Computed values

Task: estimate the MS2 result for hexagonal NaLiB2C2 (P-6m2) (uniaxial [0001] strain of +3%).
Answer: hole mass (harmonic mean over directions) 0.622 m_e

Task: estimate the GLLB-SC result for hexagonal ordered NaSe0.5S0.5 (P63mc) ((10-10) biaxial strain, ε = -0.8%) (remark: doubtful).
Answer: hole mass (harmonic mean over directions) 1.046 m_e

Task: estimate the DFT-PBEsol result for trigonal NaGaW2O8 (P-3m1) (remark: doubtful).
Answer: hole mass (harmonic mean over directions) 2.697 m_e

Q: What does BLYP give for wolframite-type magnesium wolframate (P2/c) (remark: doubtful)?
A: The hole mass (harmonic mean over directions) is 3.760 m_e.

Task: estimate the mBJ result for orthorhombic Na2NiO2 (Immm) (-1.5% (100) biaxial strain, out-of-plane dimension fixed) (remark: doubtful).
Answer: hole mass (harmonic mean over directions) 4.243 m_e

Q: What does DFT-r2SCAN give for ZrTi3O8 (Pm) (-1.2% uniaxial strain along [010])?
A: The hole mass (harmonic mean over directions) is 1.580 m_e, the energy relative to the unstrained cell is 1.951 meV/atom and the uniaxial stress, positive in tension is -4.016 GPa.

Task: estimate the DFT-PBEsol result for α-manganous sulfate (applied [010]–[100] shear of +3%).
Answer: hole mass (harmonic mean over directions) 1.242 m_e, largest spin moment on one atom 4.520 μB, energy relative to the unstrained cell 1.017 meV/atom and shear stress 0.898 GPa
In experiments on unstrained MnSO4 (Cmcm), the ordered moment is 4.8 μB (for Mn, 4.2 K, neutron powder diffraction).

Task: estimate the DFT (LDA) result for rhombohedral MgZnSn2O6 (R3).
Answer: hole mass (harmonic mean over directions) 1.961 m_e

Q: What does mBJ give for orthorhombic Nb2SbO7F (Cmmm) (remark: doubtful)?
A: The hole mass (harmonic mean over directions) is 2.946 m_e.

Q: What does DFT-r2SCAN give for InGaZnO4 (R3m) (remark: doubtful)?
A: The hole mass (harmonic mean over directions) is 1.205 m_e.

Q: What does DFT-PBEsol give for orthorhombic GaB2As3 (Imm2)?
A: The hole mass (harmonic mean over directions) is 0.204 m_e.

Task: estimate the vdW-DF result for rhombohedral gallium monosulfide (R-3m).
Answer: hole mass (harmonic mean over directions) 0.505 m_e

Q: What does r2SCAN+rVV10 give for Fr3CsBrCl3 (Amm2) (remark: doubtful)?
A: The hole mass (harmonic mean over directions) is 1.637 m_e.

Task: estimate the DFT-r2SCAN result for orthorhombic Pb4SnSe2Te3 (Imm2) (+4.5% (010) biaxial strain, out-of-plane dimension fixed).
Answer: hole mass (harmonic mean over directions) 0.212 m_e, energy relative to the unstrained cell 27.15 meV/atom and mean in-plane stress, positive in tension 2.660 GPa

Q: What does DFT (LDA) give for monoclinic ScBr2I (C2/m) ((001) biaxial strain, ε = -2.4%) (remark: doubtful)?
A: The hole mass (harmonic mean over directions) is 0.745 m_e.

Task: estimate the DFT-HSE06 result for tetragonal CaInAlSe4 (I-4) ((100) biaxial strain, ε = +1%) (remark: doubtful).
Answer: hole mass (harmonic mean over directions) 1.288 m_e

Task: estimate the LAK result for orthorhombic CdAlNO (Pmc21).
Answer: hole mass (harmonic mean over directions) 1.116 m_e

Task: estimate the DFT-r2SCAN result for chalcopyrite copper aluminum selenide.
Answer: hole mass (harmonic mean over directions) 0.489 m_e

Task: estimate the DFT-r2SCAN result for tetragonal ordered Si0.125Ge0.875 (P-4m2).
Answer: hole mass (harmonic mean over directions) 0.082 m_e

Q: What does DFT-PBEsol give for orthorhombic Y3TaSe7 (Cmcm) (remark: doubtful)?
A: The hole mass (harmonic mean over directions) is 0.300 m_e.

Task: estimate the DFT-r2SCAN result for chalcopyrite silver selenogallate (applied [110]–[001] shear of +1.5%).
Answer: hole mass (harmonic mean over directions) 0.245 m_e, energy relative to the unstrained cell 0.370 meV/atom and shear stress 0.323 GPa

Task: estimate the DFT-PBEsol result for KNbO3 (Amm2) (at 7.5 GPa) (remark: doubtful).
Answer: hole mass (harmonic mean over directions) 1.418 m_e

Q: What does DFT-PBEsol give for Zn2SSe (Cm) (-1% uniaxial strain along [100])?
A: The hole mass (harmonic mean over directions) is 0.331 m_e, the energy relative to the unstrained cell is 0.602 meV/atom and the uniaxial stress, positive in tension is -0.846 GPa.

Task: estimate the EV93 result for monoclinic C7H8S (P21).
Answer: hole mass (harmonic mean over directions) 5.772 m_e